Computed values

We ran r2SCAN on CuZr (Pm-3m) (+3% biaxial strain in the (111) plane) and found that its volume per atom is 18 Å3/atom.
When monoclinic AlInO3 (Cm) ((001) plane strained biaxially by -2%) is calculated with LDA, the volume per atom is 10 Å3/atom.
We ran PBEsol on orthorhombic diruthenium phosphide (Pnma) ((001) plane strained biaxially by -1%) and found that its volume per atom is 13 Å3/atom. When unstrained Ru2P (Pnma) is measured, the volume is 13.09 Å³/atom (diffraction).
When alpha-bismuth iron oxide is calculated with r2SCAN (remark: not the ground state), the volume per atom is 13 Å3/atom. In experiments on it, the volume is 12.46 Å³/atom (298 K, diffraction).
When gray tin (elemental tin) is calculated with r2SCAN, the volume per atom is 35 Å3/atom. Experiment gives Sn (Fd-3m) a volume of 34.19 Å³/atom (diffraction).
We ran r2SCAN on hexagonal Cd2MgS3 (P63mc) (at 3 GPa) and found that its volume per atom is 23 Å3/atom.
When orthorhombic Ta2HfC3 (Cmmm) is calculated with PET-MAD-S 1.6 (machine-learned potential), the volume per atom is 11 Å3/atom.
We ran PBE on hexagonal Fe6SmAs3P (P-6m2) and found that its volume per atom is 13 Å3/atom.
When orthorhombic Al3GaTi4 (Pmmm) ((010) plane strained biaxially by +1.5%) is calculated with PBE, the volume per atom is 16 Å3/atom.
We ran rev-vdW-DF2 on CdCl2-type nickelous chloride (at 3 GPa) and found that its volume per atom is 18 Å3/atom. Experiment gives NiCl2 (R-3m) at ambient pressure a volume of 20.31 Å³/atom (diffraction).
When ScAgO2 (P63/mmc) is calculated with r2SCAN, the volume per atom is 14 Å3/atom.
We ran rigid-ion Morse (force field) on monoclinic Zn5Mg3O8 (Pm) ((001) plane strained biaxially by -1%) and found that its volume per atom is 12 Å3/atom.
When orthorhombic nickel monosilicide (Pmmn) (at 12 GPa) is calculated with MACE-MPA-0 (machine-learned potential) (remark: doubtful: it relaxed to a cell whose proportions differ from the given one's by over 8%), the volume per atom is 11 Å3/atom. Measurements on NiSi (Pnma) at ambient pressure find a volume of 12.09 Å³/atom (diffraction).
We ran PW91 on hexagonal yttrium dicarbide (P6/mmm) and found that its volume per atom is 11 Å3/atom. When YC2 (I4/mmm) is measured, the volume is 13.95 Å³/atom (diffraction).
We ran PBE on hexagonal trilithium arsenide (P6/mmm) and found that its volume per atom is 22 Å3/atom. Experimentally, Li3As (P63/mmc) has a volume of 16.27 Å³/atom (diffraction).
We ran r2SCAN on rhombohedral YScO3 (R32) and found that its volume per atom is 13 Å3/atom.
When monoclinic Pd2Pt2GeSi (Cm) (uniaxial strain ∥ [010]: +2.4%) is calculated with PET-MAD-S 1.6 (machine-learned potential), the volume per atom is 16 Å3/atom.
We ran PBE on monoclinic SnSi2O6 (C2) (uniaxial strain ∥ [100]: +0.5%) and found that its volume per atom is 15 Å3/atom.
We ran LDA on cubic manganese monotelluride (Fm-3m) (remark: not the ground state) and found that its volume per atom is 20 Å3/atom. In the lab, MnTe (P63/mmc) shows a volume of 25.70 Å³/atom (300 K, diffraction).
We ran PBEsol on triclinic Zn3MgO4 (P1) (ordered Cm structure with 42% unlike-atom pairs) and found that its volume per atom is 12 Å3/atom.
When hexagonal AlTa (P-6m2) is calculated with PBE, the volume per atom is 17 Å3/atom.
We ran PBEsol on tetragonal Ti2SrPbO6 (P4mm) and found that its volume per atom is 12 Å3/atom.
We ran SevenNet-0 (machine-learned potential) on wurtzite aluminum monophosphide (P63mc) and found that its volume per atom is 21 Å3/atom.
When trigonal W3NbS7Se (P3m1) (uniaxial strain ∥ [11-20]: +0.8%) is calculated with GFN1-xTB (tight binding), the volume per atom is 17 Å3/atom.